HSE06 gives Mo₃AlMgLiO₁₂ (Pna2₁) a calculated bandgap of 5.5 eV. r²SCAN predicts that the (10-12) surface of MgAl2Si2 (P-3m1) has a γ_surf of 0.8 J/m2. r²SCAN gives RuFeHo (Imma) (remark: 4f moments left out) a net spin moment of 0.9 Bohr magnetons per atom. r2SCAN+U gives braunite Mn₇SiO₁₂ (remark: without scattering by spins) a BTE-calculated LTC along the a axis at 300 K using r2SCAN+U of 2.93 W/(m K), a lattice thermal conductivity along the b axis at 300 K (BTE, r2SCAN+U) of 2.93 W/(m K), a phonon thermal conductivity in the c direction at 300 K from the BTE with r2SCAN+U force constants of 3.10 W/(m K), a largest principal value of the r2SCAN+U BTE lattice thermal conductivity tensor at 300 K of 3.10 W/(m K) and a directionally averaged isotopically pure lattice thermal conductivity κ_lat at 300 K from the Boltzmann transport equation with r²SCAN+U of 2.98 W/(m K). r2SCAN+rVV10 gives BiBa₃O (Pm3̄m) a net spin moment of 0.0 Bohr magnetons per atom. r2SCAN+U, with a whole hole gives NaCu(SO4)F (C2/c) (element: O, hole: whole) a r2SCAN+U O K-edge energy at the first inflection point of 536.3 eV, a position of the lowest-energy peak in the oxygen K-edge X-ray absorption spectrum from r²SCAN+U of 531.51 eV, a first-peak cross-section in the oxygen K-edge XAS calculated with r2SCAN+U of 0.141 Mb and an E_peak of the most intense O K-edge NEXAFS feature (r2SCAN+U) of 538.4 eV. r²SCAN predicts that AuSeO₃ (P1̄) has a calculated Kane energy at the minimum direct band gap of 0.01 eV. HSE06 predicts that potassium europium double molybdate (P1̄) has a calculated smallest direct band-gap energy Eg,dir of 2.95 eV. r²SCAN gives Nb₂Mg₃O₈ (C2/m) an E_f of -3.0 eV per atom. r²SCAN predicts that Sr2Ni3Ge5 (Ibam) has an E_f of -0.5 eV per atom. r²SCAN predicts that Ga₂ZnGeN₄ (I4̄2m) has an ε_elec from r2SCAN of 5.59. When GeO2 (P42/mnm) is measured, the volume is 9.22 Å³/atom (diffraction). r²SCAN predicts that pyrite-type germanium oxide has a volume of 9 Å³ per atom.